With PBE, we obtain for MgZrN2 [I41/amd] an average volume per atom of 12 Å³ per atom.
Calculations on tetragonal Al₂CuHf₅ [I4/mcm, #140] with r2SCAN yield an average volume per atom of 19 Å³ per atom.
With r2SCAN, we obtain for tetragonal B₂MgMn₂ [P4/mbm, #127] an average volume per atom of 10 Å³ per atom.
With r2SCAN, we obtain for Y4Ag4O9 [Pm] an average volume per atom of 16 Å³ per atom.
Calculations on CsBiCl6 [R-3] with r2SCAN+rVV10 yield an average volume per atom of 30 Å³ per atom.
With r2SCAN, we obtain for rhombohedral Be₂CN₂Ti₂ [R3̄m, #166] an average volume per atom of 8 Å³ per atom.
With r2SCAN+U, we obtain for NaTl2VCl6 [C2/m] an average volume per atom of 29 Å³ per atom.
With r2SCAN+rVV10, we obtain for trigonal Cl₂Pb₂Se [P3̄m1, #164] an average volume per atom of 29 Å³ per atom.
With r2SCAN+U+rVV10, we obtain for Cs2NiMnCl6 [P4/mmm] an average volume per atom of 25 Å³ per atom.
With r2SCAN+rVV10, we obtain for monoclinic BiBr₆K₂ [P2₁/c, #14] an average volume per atom of 33 Å³ per atom.
In the lab, CsF4Mn (P4/nmm) shows a volume of 16.66 Å³/atom (diffraction). With r2SCAN+U, we obtain for tetragonal CsF₄Mn [P4/mmm, #123] an average volume per atom of 17 Å³ per atom.
Calculations on tetragonal ClLa₄LuS₄ [I4/m, #87] with r2SCAN yield an average volume per atom of 24 Å³ per atom.